DFT results

GaPO4 [Cmmm] was studied in r2SCAN, where its energy of formation equals -1.96 eV/atom. Experiment gives GaPO4 (trigonal, P3121) a formation enthalpy of -1413 kJ/mol.

HfBa₃Se₅ [P1̄] was studied in r2SCAN, where its energy of formation equals -2.13 eV/atom.

Within r2SCAN, Ti2Zn3Sn [Cmcm] is found to have an energy of formation of -0.27 eV/atom.

In2Ge3N4 [C2/m] (no spin) was studied in r2SCAN, where its energy of formation equals -0.07 eV/atom.

SnPb₅O₈ [P2/m] was studied in r2SCAN+rVV10, where its energy of formation equals -1.39 eV/atom.

PtY₂Se₅ [P1̄] was studied in r2SCAN+rVV10, where its energy of formation equals -1.37 eV/atom.

Within r2SCAN+U, Al2V3O6 [Fddd] is found to have an energy of formation of -2.58 eV/atom.

Within r2SCAN, Al₈Fe₂Cr₂La [Fmmm] is found to have an energy of formation of -0.29 eV/atom.

Within r2SCAN+rVV10, AlSiNSeF₂ [Pm] is found to have an energy of formation of -2.23 eV/atom.

Sn2NbSiS6 [P-1] was studied in r2SCAN+rVV10, where its energy of formation equals -0.77 eV/atom.

Within r2SCANh, Bi₂Fe₂O₇H₂ [Cc] is found to have an energy of formation of -1.34 eV/atom.

Within r2SCAN, Ti₃Zn₂O₈ [P4̄] is found to have an energy of formation of -2.64 eV/atom.

Si₃As₂S₃ [Cmc2₁] was studied in r2SCAN+rVV10, where its energy of formation equals -0.41 eV/atom.

TaGaO₂ [Cmcm] was studied in r2SCAN, where its energy of formation equals -1.89 eV/atom.

Within r2SCAN, AlGe [R-3m] is found to have an energy of formation of 0.26 eV/atom.

CrAgF₇ [P2₁/c] was studied in r2SCAN+U+rVV10, where its energy of formation equals -1.96 eV/atom.

Within r2SCAN+rVV10, CoMg₂Se₃ [P4/nmm] is found to have an energy of formation of -1.04 eV/atom.

MoRuScO₆ [Pc] was studied in r2SCAN, where its energy of formation equals -2.27 eV/atom.

K6Hg3PbSn2 [Cmcm] was studied in r2SCAN+rVV10, where its energy of formation equals -0.29 eV/atom.

Cu₂Li₂O₃ [P1̄] was studied in r2SCAN+U, where its energy of formation equals -1.37 eV/atom.

Within r2SCAN+rVV10, Sb₅B₂₂N₂₂H₂Br₇F₂ [P1] is found to have an energy of formation of -1.24 eV/atom.

Within r2SCAN, Tl₅Si₂ [P2₁/c] is found to have an energy of formation of 0.05 eV/atom.

Within r2SCAN, AlFeCo₂ [P4/mmm] is found to have an energy of formation of -0.36 eV/atom. In experiments on AlFeCo2 (alloy, Pm-3m), the formation enthalpy is -90 kJ/mol (298 K, high-temperature direct synthesis calorimetry).

BeGeW₂Te₆ [P1̄] was studied in r2SCAN+rVV10, where its energy of formation equals -0.14 eV/atom.